tetragonal ScAl₄N₅ [I-4m2], -2.25% uniaxial strain along [100], other dimensions held
functional: hybrid DFT (HSE06)
computed minimum direct energy gap: 3.729 eV
experimental value: Al0.8Sc0.2N (alloy, P63mc): band gap 5.0 eV (film, absorption edge from spectroscopic ellipsometry)

half-Heusler NbIrSn
functional: MACE-MPA-0 (machine-learned potential)
volume: 20.5 Å3/atom

rhombohedral Li₂TlAsI₆ [R-3]
functional: MS-B86bl
remark: doubtful
average electron effective mass: 0.58 m_0

BaYTe2F [P4/mmm]
functional: hybrid DFT (HSE06)
remark: doubtful: it includes the strain energy of another functional's geometry
formation enthalpy: -2.49 eV/atom

BaMgAsF [P4/nmm]
functional: hybrid DFT (HSE06)
computed minimum direct energy gap: 2.212 eV

monoclinic Sn₂Ge₂SSe₃ [Pm]
functional: r2SCAN+rVV10
lowest optical-branch frequency at the BZ center (negative for an imaginary mode): 36.34 cm-1

tetragonal K₂HgSiS₄ [I-42m]
functional: PET-OMat-S (machine-learned potential)
remark: without LO-TO splitting
maximum zone-center phonon frequency (no LO-TO splitting): 494 cm-1

monoclinic Ni₃Sn₄ [C2/m]
functional: GAM
volume: 18.3 Å3/atom
experimental value: volume 17.86 Å³/atom (diffraction)

cubic ScZrRu₂ [Fm-3m]
functional: DFT (r2SCAN)
density of electronic states g(E) within roughly 0.2 eV on either side of the Fermi level: 0.403 states/eV per atom
avg. Fermi velocity v_F: 7.125 10⁵ m/s
shear modulus (VRH average): 82.54 GPa
VRH Young's modulus: 214.4 GPa
elastic stiffness constant C11: 333.0 GPa
elastic stiffness constant C12: 99.54 GPa

orthorhombic Sr₂IrPtN₂ [Pmmm]
functional: SCAN+rVV10
volume: 18.3 Å3/atom

Ag7Sn [Fm-3m], +1.5% biaxial strain in the (111) plane
functional: HSE12s
computed band gap E_g: 0.00 eV

tetragonal LaScAs [P4/nmm]
functional: DFT (r2SCAN)
density of electronic states g(E) within roughly 0.2 eV on either side of the Fermi level: 1.112 states/eV per atom
isotropically averaged Drude plasma energy: 2.889 eV
free-carrier plasma energy in the ab plane: 3.215 eV
free-carrier plasma energy in the c direction: 2.091 eV
orientation-averaged ρλ product: 17.28 10⁻¹⁶ Ω m²
product of resistivity and electron mean free path in the ab plane: 13.52 10⁻¹⁶ Ω m²

trigonal InGaP₂ [P3m1], -2.25% uniaxial strain along [1-100], other dimensions held
functional: hybrid DFT (HSE06)
computed band gap E_g: 1.53 eV
experimental value: unstrained InGaP2 (phase not stated): band gap 1.8 eV

tetragonal RbAuC₂ [P4/mmm], -1.5% uniaxial strain along [001]
functional: vdW-DF-cx
volume: 25.3 Å3/atom

rhombohedral La₆CoO₁₂ [R-3]
functional: DFT-PBEsol
elastic stiffness constant C44: 40.31 GPa
maximum local spin moment: 1.642 Bohr magnetons
Poisson's ratio (Voigt–Reuss–Hill average): 0.354
aggregate compressional wave velocity V_P: 5.375 km s⁻¹
transverse elastic wave velocity in the polycrystal: 2.554 km s⁻¹
Debye temperature from elastic constants: 345.1 K

orthorhombic sodium metaborate [Cmc2₁], +1.5% uniaxial strain along [010]
functional: hybrid DFT (HSE06)
volume: 13.1 Å3/atom
experimental value: unstrained NaBO2 (R-3c): volume 11.08 Å³/atom (diffraction)

hexagonal ScPd₂Al₃ [P6/mmm]
functional: DFT (r2SCAN)
formation enthalpy: -0.81 eV/atom

monoclinic MgZn₃Ge₂O₈ [Cm]
functional: DFT (r2SCAN)
orientationally averaged effective hole mass (harmonic average): 1.371 m_0
maximum zone-centre phonon frequency ω_max of the modelled cell: 708.3 cm-1

cubic LiScPtSn [F-43m], +3% biaxial strain in the (001) plane, other dimensions held
functional: hybrid DFT (HSE06)
computed band gap E_g: 0.90 eV

rhombohedral MnRu₂Sn [R-3m]
functional: DFT (r2SCAN)
total magnetic moment per atom: 0.00 Bohr magnetons per atom

YAgSe2 [P2/m], on the lattice of YAgS2
functional: DFT-PBEsol
static relative permittivity: 16.7

trigonal Cs₃BrI₂ [P-3m1]
functional: BLYP
computed band gap E_g: 3.76 eV

Ga3AlAsSb2P [Pm]
functional: DFT-PBEsol
lowest optical-branch frequency at the BZ center (negative for an imaginary mode): 50.00 cm-1

YHfAs [P4/nmm]
functional: SCAN
volume: 21.7 Å3/atom

tetragonal Al₂BSb₃ [I-4m2]
functional: PET-OMAD-S (machine-learned potential)
shear modulus (VRH average): 31.69 GPa
VRH Young's modulus: 81.14 GPa
elastic stiffness constant C11: 106.0 GPa
elastic stiffness constant C12: 27.19 GPa
elastic stiffness constant C13: 46.92 GPa
elastic stiffness constant C33: 101.1 GPa

ZnAl2O4 spinel [Fd-3m], -2.25% uniaxial strain along [111]
functional: r2SCAN+D3(BJ)
remark: without LO-TO splitting
maximum zone-center phonon frequency (no LO-TO splitting): 802 cm-1
experimental value: unstrained ZnAl2O4 (Fd-3m): highest zone-centre phonon 758 cm⁻¹ (single crystal, Raman)

tetragonal Mo₂PtRh [P4/mmm]
functional: optB88-vdW
computed band gap E_g: 0.00 eV

triclinic CsMgBeCl₅ [P1]
functional: DFT-PBEsol
average electron effective mass: 0.44 m_0

Sn3N4 [R-3m]
functional: r2SCAN0
computed band gap E_g: 1.81 eV
experimental value: Sn3N4 (γ, spinel, Fd-3m): band gap 1.55 eV

tetragonal Rh₂PtIn [P4/mmm]
functional: DFT-PBEsol
electron-phonon resistivity at 300 K: 11.0 μΩ cm

hexagonal TaNb₂C₃ [P-62c]
functional: DFT (r2SCAN)
density of electronic states g(E) within roughly 0.4 eV on either side of the Fermi level: 0.552 states/eV per atom
maximum zone-centre phonon frequency ω_max of the modelled cell: 799.1 cm-1

orthorhombic CdBeSSe [Pmn2₁], +2.4% biaxial strain in the (001) plane
functional: DFT-PBEsol
remark: without LO-TO splitting
maximum zone-center phonon frequency (no LO-TO splitting): 541 cm-1